Dy2OS2 (P21/c): calculated and measured properties

Volume. Calculations give 19.18 Å³/atom with r²SCAN. Measurements give 19.29 Å³/atom (diffraction).